Simulation summary

DFT-PBEsol run on BaPbZrSnO6 (F-43m) finished: V/N = 14.1 Å³/atom
DFT-PBE run on fcc copper finished: V/N = 12.0 Å³/atom; vs experimental value: volume = 11.83 Å³/atom (diffraction)
DFT-PBE run on CrWN2 (Pmm2), uniaxial strain ε = +1% along [010] finished: V/N = 9.4 Å³/atom
DFT-PBEsol run on KYPdO3 (Imm2) finished: V/N = 13.7 Å³/atom
DFT-PBEsol run on Mn2PCl (R-3m) (remark: not the ground state) finished: V/N = 15.6 Å³/atom
MACE-MPA-0 (machine-learned potential) run on Ge2V3C3Sn2 (P3m1) finished: V/N = 16.5 Å³/atom
DFT-PBEsol run on ScTaGa2 (Pmmm) finished: V/N = 16.8 Å³/atom
r²SCAN+rVV10 run on 1T-TiSe2 (P-3m1), -3.6% biaxial strain in the (0001) plane finished: V/N = 21.0 Å³/atom; vs experimental value: unstrained TiSe2 (P-3m1): volume = 21.80 Å³/atom (diffraction)
DFT-PBEsol run on TiNi15Al4 (P4/mmm), biaxially strained by +1.5% in the (110) plane finished: V/N = 11.2 Å³/atom
DFT-PBE run on PdNiAg2 (Pmmm), (010)-layered antiferromagnetic order finished: V/N = 15.5 Å³/atom
PET-OMAD-S (machine-learned potential) run on ZrTi2VSi4 (Pmmm), 6 GPa finished: V/N = 14.0 Å³/atom
DFT (r2SCAN) run on wurtzite lanthanum mononitride (P63mc) finished: V/N = 21.9 Å³/atom; vs experimental value: LaN (Fm-3m): volume = 18.30 Å³/atom (diffraction)